Computed values

Crystal	Space group	System	Theory	Remark	Result	lab value
K2S2O7	C2/c	-	r2SCAN	-	rms vibrational amplitude of O in the a direction at 298 K 0.154 Å; u_rms(O) along b at 298 K 0.172 Å; rms thermal displacement of O atoms parallel to c at 298 K 0.160 Å	-
MnCo2Al3	P4/mmm	-	r2SCAN	-	single-axis rms displacement u_rms (Mn, 0 K) 0.040 Å; single-axis rms displacement u_rms (Co, 0 K) 0.038 Å; single-axis rms displacement u_rms (Al, 0 K) 0.046 Å	-
BaGa2As2	P21/c	-	r2SCAN+rVV10	-	rms vibrational amplitude of As in the a direction at 298 K 0.097 Å; u_rms(As) along b at 298 K 0.099 Å; rms thermal displacement of As atoms parallel to c at 298 K 0.097 Å	-
cobalt orthogermanate (Co2GeO4)	R-3m	300 K	r2SCAN+U	-	50% thermal conductivity accumulation frequency 77 cm-1; 90% thermal conductivity accumulation frequency 181 cm-1	-
Ba3CaPdO6	R-3c	600 K	r2SCAN	-	frequency below which phonons contribute 50% of κL in 100 nm grains 67 cm-1; frequency below which phonons contribute 90% of κL in 100 nm grains 222 cm-1	-
AgCuCdGeSe4	I-4	holes	r2SCAN + SOC	The undoped crystal's own electrons and holes change the coefficient by 10 μV/K or more up to 10¹⁸ per cm³ at 300 K, up to 10¹⁹ at 600 K and up to 10²⁰ at 900 K, and the second set's often at heavier doping and lower temperature too. Those values, of which some even have their sign reversed, hang on the gap, and on giving electrons and holes the same relaxation time. r2SCAN usually makes a gap too narrow. HSE06 gives these bands a gap of 0.76 eV	maximum S²σ/τ at 300 K for abs(S) ≥ 100 μV/K 11 ×10¹⁰ W/(m K² s)	-
BaSn2O2(OH)2	P21/m	-	r2SCAN+rVV10	-	theoretical min. direct gap 2.45 eV; theoretical fundamental gap including spin–orbit effects 2.20 eV	-
Mo5Ge3C	P63/mcm	-	r2SCAN	-	frequency-pressure slope of the highest phonon mode 3.5 cm-1/GPa; Grüneisen constant of the highest-frequency vibration 1.16; minimum mode Grüneisen parameter γ_min (ω ≥ 50 cm-1) 1.07; bulk modulus B 225 GPa	-
aluminium hydroxide (Al(OH)3)	P212121	-	r2SCAN	-	atomic volume 6.7 Å3/atom	Al(OH)3 (P21/c): volume = 7.54 Å³/atom (diffraction)
C10H14MnN8O2	P-1	-	r2SCAN+rVV10	-	frequency of the highest phonon mode 3158 cm-1; ⟨ωph⟩ 1071 cm-1; Debye characteristic temperature from the first moment of the phonon spectrum 2055 K; maximum phonon gap width Δω_max 702 cm-1; ZPE 199.2 meV/atom; specific isochoric heat capacity cv at T = 298 K 1.16 J/(g K)	-
beta-Y2NCl3	C2/m	-	r2SCAN	-	total (electronic + ionic) dielectric constant 8.2	-
HfSe2	R-3m	-	r2SCAN + SOC	The undoped crystal's own electrons and holes change the coefficient by 10 μV/K or more up to 10¹⁸ per cm³ at 600 K and up to 10¹⁹ at 900 K, and the second set's often at heavier doping and lower temperature too. Those values hang on the gap, and on giving electrons and holes the same relaxation time. r2SCAN usually makes a gap too narrow. HSE06 gives these bands a gap of 0.83 eV	S (undoped, 300 K) 93 uV/K; S (undoped, 600 K) -13 uV/K; S (undoped, 900 K) -46 uV/K	-
ordered CdSiAs1.5P0.5	C2	-	r2SCAN + SOC	-	conductivity-to-relaxation-time ratio (undoped, most conductive direction, 900 K) 0.0011 ×10¹⁸ per Ω m s; undoped electrical conductivity over relaxation time along the second principal axis at 900 K 0.0010 ×10¹⁸ per Ω m s; lowest principal conductivity over scattering time at 900 K without doping 0.00089 ×10¹⁸ per Ω m s	-
BiGaTeO6	P-31c	-	r2SCAN	-	ε∞ 4.66; ε0 − ε∞ 19.7; n 2.16; n_max − n_min 0.012; normal-incidence reflectivity from ε∞ 0.134; electronic polarizability αe 15.2 Å³ per formula unit	-
Mn5Si3-type Y5Si3	-	-	r2SCAN	-	average linear CTE at 1000 K 10.2 ppm/K	-
germanium monoselenide (GeSe)	R-3m	600 K	r2SCAN+rVV10	-	phonon thermal conductivity in the a direction inside one 100 nm grain 3.1 W/mK; κL along b in a single 100 nm grain 3.1 W/mK; κL along c in a single 100 nm grain 0.35 W/mK	-